Computed values

According to r²SCAN, ordered HfTa1.5Nb0.5C3 in No. 164 has a density of states within about 0.4 eV of the Fermi level of 0.275 states/eV per atom.

At the r2SCAN+rVV10 level, Ni4BiP3Te4 in P3m1 shows a volume of 19.8 Å³ per atom.

At the PBEsol+D3(BJ) level, H6S2IBr in No. 160 (remark: doubtful: it relaxed to a cell whose proportions differ from the given one's by over 8%) shows a hole mass (harmonic mean over directions) of 0.741 m_e and a highest zone-centre vibration of the computed cell of 2121 cm⁻¹.

At the PET-MAD-S 1.6 (machine-learned potential) level, CaSnTe2 in No. 123 (remark: without LO-TO splitting) shows a top optical phonon of 164 cm⁻¹.

At the PET-OMAD-S (machine-learned potential) level, Mg2Zn3Al in No. 166 ((0001) biaxial strain, ε = -0.8%) shows an energy relative to the unstrained cell of 0.772 meV/atom and a mean in-plane stress, positive in tension of -0.934 GPa.

At the r2SCAN+SOC level, ordered SnTe0.25Se0.25S1.5 in No. 160 shows an energy of formation of -0.43 eV per atom.

According to GGA-PBEsol, MoPd2 in No. 166 has a density of states within about 0.2 eV of the Fermi level of 1.055 states/eV per atom, a mean Fermi velocity of 4.204 10⁵ m/s, a Drude plasma energy (mean over directions) of 6.877 eV, a Drude plasma energy (in the basal plane) of 7.611 eV, a Drude plasma energy (along c) of 5.101 eV and a resistivity times mean free path, ρλ (mean over directions) of 6.172 10⁻¹⁶ Ω m².

At the r2SCAN+rVV10 level, ordered PbSi0.25Ge0.75 in No. 160 shows a volume of 29.7 Å³ per atom.

At the MS-PBEl level, Ni2B in No. 140 (under an applied pressure of 1.5 GPa) shows a volume of 8.5 Å³ per atom. As measured, Ni2B (I4/mcm) at ambient pressure has a volume of 8.82 Å³/atom (diffraction).

At the GGA-PBEsol level, Ba3FeBi2O9 in No. 164 (under an applied pressure of 1.5 GPa) shows a lowest optical phonon at the zone centre (negative if imaginary) of 27.49 cm⁻¹.

At the HSE level, BaSrLa2F10 in C2 shows a calculated band gap of 9.14 eV.

At the HSE level, AgAlS2 in No. 156 ((10-10) biaxial strain, ε = +1%) shows a calculated smallest direct gap of 2.783 eV, an energy relative to the unstrained cell of 1.858 meV/atom and a mean in-plane stress, positive in tension of 1.617 GPa. In experiments on unstrained AgAlS2 (I-42d), the band gap is 3.13 eV (single crystal, room-temperature gap).

According to GGA-PBEsol, TiRh2Ge2 in No. 139 has a volume of 15.7 Å³ per atom.

According to r²SCAN, Sc2Zr2FeRuCo2 in No. 107 has a volume of 15.8 Å³ per atom.

According to DFT-LDA, ZrRuRhGa in F-43m has a volume of 14.8 Å³ per atom.

According to rigid-ion Morse (force field), Sr3Al2O6 in No. 139 ((001) biaxial strain, ε = +0.8%) has a volume of 13.2 Å³ per atom.

At the SOGGA level, Hf3NbAl2C2 in No. 156 shows an energy of formation of -0.70 eV per atom.

According to GGA-PBEsol, SrGe2Te3 in No. 164 has an energy of formation of -0.57 eV per atom.

According to HSE, ordered TiSi0.5Ge1.5 in No. 5 has a density of states within about 0.2 eV of the Fermi level of 0.286 states/eV per atom.

At the PBE0@PBE level, LiBaAs in P-6m2 shows a calculated band gap of 1.87 eV.

According to GGA-PBEsol, V3PtN in No. 221 has a lowest optical phonon at the zone centre (negative if imaginary) of 153.0 cm⁻¹, an electron-phonon coupling constant λ of 0.561 and an electrons' mean free path at 300 K of 2.809 nm.

At the r²SCAN level, Ga2SiTe in I-42d (remark: doubtful) shows a static permittivity of 14.7.

According to r2SCAN-L, In4N2PAs in P3m1 has a calculated band gap of 0.00 eV.

According to r²SCAN, zircon-type LuVO4 in I41/amd (-1% uniaxial strain along [110]) has a volume of 12.7 Å³ per atom. Measurements on unstrained LuVO4 (I41/amd) find a volume of 12.80 Å³/atom (298 K, diffraction).